Computed values

With DFT-PBE, we obtain for YRe2SiC [Cmcm, No. 63] (+1.2% shear deformation between [010] and [001]) a calculated electronic band gap of 0.0 eV.
With revPBE, we obtain for ZrN [Fm-3m, No. 225] (P = 9 GPa) a V/N of 12 Å³/atom. In the lab, ZrN (Fm-3m) at ambient pressure shows a volume of 11.99 Å³/atom (diffraction).
Calculations on LiInBr2I2 [P2/m, No. 10] ((100)-plane biaxial strain: +1%) with PBE+D3(BJ) yield a V/N of 31 Å³/atom.
Calculations on La3FeAl2O9 [Cmmm] (+1.5% biaxial strain in the (001) plane) with DFT-PBEsol (remark: doubtful) yield a near-Fermi-level density of states (DOS, window half-width ≈ 0.4 eV) of 0.182 states/eV per atom, a largest atomic spin magnetic moment of 3.301 μB and an E(ε) − E(0) of 12.04 meV/atom.